Simulation summary

compound & space group & system & functional & remark & result & observed \\
\hline
BeAu2SiC2 & P-6m2 & - & rev-vdW-DF2 & - & formation energy from the elements 0.69 eV per atom & - \\
AlB2-type YB2 & P6/mmm & -3% uniaxial strain along [11-20], other dimensions held & LDA & - & electronic DOS in a window of about ±0.2 eV centered on the Fermi energy 0.355 states/eV per atom; ⟨vF⟩ 5.759 10⁵ m/s & - \\
ZnTiO3 & R-3c & - & GGA-PBEsol & - & directional harmonic mean hole mass ⟨1/mh*⟩⁻¹ 1.333 m_0 & - \\
CoNiO2 & P4/mmm & - & GGA-PBE & not the ground state; doubtful & volume 9.5 Å³ per atom & - \\
MoSe2 & - & sheet & HSE06@PBE & doubtful: the step to a band edge, which was taken from another method's bands, may not hold here & calculated lowest direct bandgap 2.195 eV & - \\
YIn4N5 & I4/m & - & GGA-PBEsol & doubtful & static dielectric constant ε0 41.4 & - \\
CsCu2Cl3 & Cmcm & ε_biax = +1.6% in the (001) plane, all other strains zero & r²SCAN & - & calculated lowest direct bandgap 2.287 eV & CsCu2Cl3 (Cmcm): optical gap = 4.33 eV (film, 90 K, optical absorption) \\
SiSn & Fm-3m & - & PET-OMat-S (machine-learned potential) & - & volume 22.7 Å³ per atom & - \\
ZrHf3Si4 & Pc & - & LDA & doubtful: it includes the strain energy of another functional's geometry & total energy minus that of the Cmc21 configuration in which 40% of pairs are unlike -0.126 meV/atom & - \\
TiCu & R-3m & - & LDA & - & formation energy from the elements 0.10 eV per atom & TiCu (P4/nmm): formation enthalpy = -22.2 kJ/mol (powder, calorimetry) \\
MnP-type FeAs & Pnma & +3% biaxial strain in the (001) plane & GGA-PBEsol & - & largest Fe–ligand distance in the first coordination shell 2.449 Å; strain along the (001) plane normal -2.275 % & - \\
SnGe7 & Pmm2 & -0.8% (001) biaxial strain & GGA-PBE & - & strain energy 1.517 meV/atom; mean in-plane stress (negative in compression) -1.113 GPa & - \\